With EAM (force field), we obtain for Pd (Fm-3m) an average volume per atom of 15 Å3/atom. Experiment gives Pd (Fm-3m) a volume of 14.71 Å³/atom (diffraction). Calculations on AlB2N3 (No. 119) (ε_biax = +1% in the (100) plane) with PBEsol+D3(BJ) yield an average electron effective mass of 0.43 m_e. With r2SCAN, we obtain for TlScSe2 (No. 140) a density of 5.845 g cm⁻³, a ⟨dNN⟩ of 2.816 Å, a length of lattice vector a of 8.142 Å, a length of lattice vector c of 6.982 Å and a ⟨d⟩ from the Sc site to its 4 NNs of 2.590 Å. Calculations on α-Ti (P63/mmc) with PBEsol yield an average volume per atom of 17 Å3/atom. Experimentally, it has a volume of 17.64 Å³/atom (diffraction). Calculations on YAg2Sn (Fm-3m) (on the lattice of YPd2Sn) with PBEsol yield a ⟨dNN⟩ of 2.899 Å and a ⟨d⟩ from the Ag site to its 8 NNs of 2.899 Å. Calculations on Sr2CaN2 (No. 139) with r2SCAN yield an average volume per atom of 22 Å3/atom. With r2SCAN, we obtain for TiNbC (No. 156) a product of resistivity and electron mean free path in the ab plane of 8.270 10⁻¹⁶ Ω m² and a (ρλ)_c of 8.669 10⁻¹⁶ Ω m². With PBEsol, we obtain for Ru2PtNi (No. 187) an E_form of 0.2 eV/atom. With PET-OMAD-S (machine-learned potential), we obtain for LiYS2 (No. 166) a bulk modulus B0 of 51 GPa. With PW91, we obtain for MgZnO2 (No. 115) (ε_biax = -1.6% in the (100) plane) an average volume per atom of 12 Å3/atom. With HSE06@PBE, we obtain for Ga2AlP2Sb (No. 119) (lattice fixed to that of Ga2AlP2As) a calculated Eg of 1.3 eV. Calculations on alpha-GeTe (R3m) with r2SCAN yield a length of lattice vector a of 4.187 Å, a length of lattice vector c of 11.01 Å, a density of 5.966 g cm⁻³, a ⟨dNN⟩ of 2.816 Å, a shortest Ge nearest-neighbour distance of 2.816 Å and a maximum distance from Ge to its first-shell neighbors of 3.287 Å. As measured, it has a = 4.173, c = 10.691 Å (300 K, diffraction) and a density of 6.2 g/cm³. Calculations on InAl2Sb3 (I-4m2) with PBEsol yield a calculated Eg^dir of 0.773 eV. Calculations on GaBSb2 (No. 115) with PET-OMAD-S (machine-learned potential) yield a bulk modulus B0 of 69 GPa. Calculations on rock salt ScAs (No. 225) (+2% biaxial strain in (001), no Poisson relaxation) with PBEsol yield an electronic density of states near the Fermi level (within about 0.2 eV) of 0.139 states/eV per atom, a direction-averaged ωp of 2.942 eV, a Drude plasma frequency for light polarized in the basal plane of 2.903 eV, a c-axis Drude plasma frequency of 3.019 eV, a directionally averaged resistivity–mean free path product of 40.82 10⁻¹⁶ Ω m² and a product of resistivity and electron mean free path in the ab plane of 41.73 10⁻¹⁶ Ω m². With r2SCAN, we obtain for VWCS (R3m) a density of 9.411 g cm⁻³, a ⟨dNN⟩ of 2.189 Å, a length of lattice vector a of 3.162 Å, a length of lattice vector c of 17.04 Å and a ⟨d⟩ from the S site to its 6 NNs of 2.593 Å. With PBEsol, we obtain for B2 RhAl (-1.5% axial strain in the [111] direction) a length of lattice vector a of 2.965 Å, a density of 8.276 g cm⁻³, a ⟨dNN⟩ of 2.535 Å, a shortest Rh nearest-neighbour distance of 2.535 Å, a maximum distance from Rh to its first-shell neighbors of 2.579 Å and a ⟨ε⊥⟩ of 0.393 %. When unstrained RhAl (B2, Pm-3m) is measured, a = 2.981 Å. When unstrained RhAl (Pm-3m) is measured, the density is 8.1 g/cm³ (X-ray). With RPBE, we obtain for purple plague (AuAl2) (at 2.5 gigapascals) an electronic density of states near the Fermi level (within about 0.2 eV) of 0.300 states/eV per atom, a ⟨vF⟩ of 10.91 10⁵ m/s, a direction-averaged ωp of 7.650 eV and a directionally averaged resistivity–mean free path product of 10.02 10⁻¹⁶ Ω m². With PBEsol, we obtain for TaMoN2 (No. 25) an electronic density of states near the Fermi level (within about 0.2 eV) of 0.378 states/eV per atom, a ⟨vF⟩ of 4.528 10⁵ m/s, an isotropic shear modulus μ (Hill approximation) of 204.8 GPa, a Young's modulus (Voigt–Reuss–Hill average) of 517.8 GPa, a direction-averaged ωp of 4.799 eV and a directionally averaged resistivity–mean free path product of 11.10 10⁻¹⁶ Ω m². With Stillinger-Weber (force field), we obtain for zinc blende ZnS (No. 216) (-2.4% axial strain in the [111] direction) an average volume per atom of 20 Å3/atom. Experimentally, unstrained ZnS (F-43m) has a volume of 19.09 Å³/atom (diffraction). Calculations on sulvanite-type Cu3VSe4 with PW91 yield an average electron effective mass of 1.56 m_e. Calculations on BaPb3Se4 (Pm-3m) with PBEsol yield a bulk modulus B0 of 49 GPa. With PBEsol, we obtain for HfSiC2 (No. 160) (remark: doubtful: the cell is unstable against strain in DFT) an elastic modulus C11 of 291.5 GPa, an elastic modulus C12 of 97.86 GPa, an elastic modulus C13 of 99.72 GPa, an elastic modulus C33 of 373.7 GPa and an elastic modulus C44 of -15.18 GPa. With LDA, we obtain for BaSn (No. 63) an electronic density of states near the Fermi level (within about 0.2 eV) of 0.434 states/eV per atom and a ⟨vF⟩ of 2.995 10⁵ m/s.